DFT results

We ran PBEsol on N(i)^0 in GeIrPtSi (Pmc21) (32 atoms per supercell) and found that its density of states within about 0.4 eV of the Fermi level is 0.204 states/eV per atom.
When As2CaCo2 (I4/mmm) is measured, the ordered moment is 0.37 μB (for Co, 10 K, saturation magnetisation). When As2CaCo2 (I4/mmm) is calculated with PBEsol, the density of states within about 0.4 eV of the Fermi level is 0.672 states/eV per atom and the largest spin moment on one atom is 0.646 μB.
When Mo6IrAu (Pm-3) is calculated with r2SCAN+D3(BJ)-ATM (remark: doubtful: the average over energy may be far from the value at the Fermi level itself, and can even change the other way), the density of states within about 0.4 eV of the Fermi level is 0.969 states/eV per atom.
We ran LDA on Vac(Y)^0 in Cu4PtY (F-43m) (24 atoms per supercell) and found that its density of states within about 0.4 eV of the Fermi level is 0.415 states/eV per atom.
Experiment gives ZnFe2O4 (Fd-3m) an ordered moment of 4 μB (for Fe, 4.2 K). We ran PW91 on spinel zinc iron oxide (Fd-3m) (remark: not the ground state) and found that its density of states within about 0.4 eV of the Fermi level is 0.610 states/eV per atom, its spin polarisation near the Fermi level is 0.63 % and its largest spin moment on one atom is 3.904 μB.
When AlBiW (I4mm) is calculated with AM05, the density of states within about 0.4 eV of the Fermi level is 0.362 states/eV per atom.
We ran PBEsol on Ru(Mo)^0 in CoMo2Ru (P4/mmm) (32 atoms per supercell) and found that its density of states within about 0.4 eV of the Fermi level is 0.927 states/eV per atom.
When TaNbS3Se (P3m1) is calculated with PBE (remark: doubtful), the density of states within about 0.4 eV of the Fermi level is 0.646 states/eV per atom.
When Ru(Ta)^0 in NbRu4TaTi2 (P4/mmm) (32 atoms per supercell) is calculated with r²SCAN, the density of states within about 0.4 eV of the Fermi level is 0.704 states/eV per atom.
When Cd3Ni2Pt2Sn3 (Pm) is calculated with r²SCAN, the density of states within about 0.4 eV of the Fermi level is 0.300 states/eV per atom.
When Pb(Zr) (3-fold site) in MoN2Zr (P-6) (x_Pb = 16.7%) is calculated with PBEsol, the density of states within about 0.4 eV of the Fermi level is 0.364 states/eV per atom.
When C5GeSi4Sn2 (Cm) is calculated with r²SCAN, the density of states within about 0.4 eV of the Fermi level is 0.099 states/eV per atom.
When Ga(i)^0 in GaMo4S4Se4 (Cm) (26 atoms per supercell) is calculated with PBE (remark: doubtful), the density of states within about 0.4 eV of the Fermi level is 0.210 states/eV per atom.
When IrO4Ti (Cmmm) is calculated with revPBE, the density of states within about 0.4 eV of the Fermi level is 0.373 states/eV per atom.
We ran optB88-vdW on Vac(Pt)^0 (next to 3 S and 3 Te) in Pt2SSe2Te (P3m1) (24 atoms per supercell) and found that its density of states within about 0.4 eV of the Fermi level is 0.443 states/eV per atom.
We ran LDA on Vac(Ni)^0 in Cu7Ni (Fm-3m) (32 atoms per supercell) and found that its density of states within about 0.4 eV of the Fermi level is 0.375 states/eV per atom.
When Al4Cd (R-3m) is calculated with revPBE (remark: doubtful), the density of states within about 0.4 eV of the Fermi level is 0.371 states/eV per atom.
When Vac(Ca)^0 in CaFe4Ta (F-43m) (24 atoms per supercell) is calculated with PBEsol, the density of states within about 0.4 eV of the Fermi level is 0.913 states/eV per atom, the spin polarisation near the Fermi level is -3.25 %, the net spin moment of the cell is 21.84 μB and the largest spin moment on one atom is 1.935 μB.
When Vac(Si)^0 (next to 3 Hf and 3 Ti) in HfNb2Si4Ti (R3m) (32 atoms per supercell) is calculated with r²SCAN, the density of states within about 0.4 eV of the Fermi level is 0.561 states/eV per atom.
When AsBInP (P3m1) is calculated with revPBE+D3(BJ), the density of states within about 0.4 eV of the Fermi level is 0.083 states/eV per atom.
When C3Hf2Ta (C2/m) is calculated with PBEsol, the density of states within about 0.4 eV of the Fermi level is 0.231 states/eV per atom.
When P(C) in C2SiTa (P-4m2) (1-in-16 replacement) is calculated with PBEsol, the density of states within about 0.4 eV of the Fermi level is 0.451 states/eV per atom.
We ran r²SCAN on Cl(C) (next to 5 Ta) in C4NbTa3 (P-6m2) (1-in-16 replacement) and found that its density of states within about 0.4 eV of the Fermi level is 0.364 states/eV per atom.
We ran r2SCAN+rVV10 on Y(Hf) (site 1 of 2) in Hf2NbSi8Ti5 (Pmm2) (1-in-4 replacement) and found that its density of states within about 0.4 eV of the Fermi level is 0.524 states/eV per atom.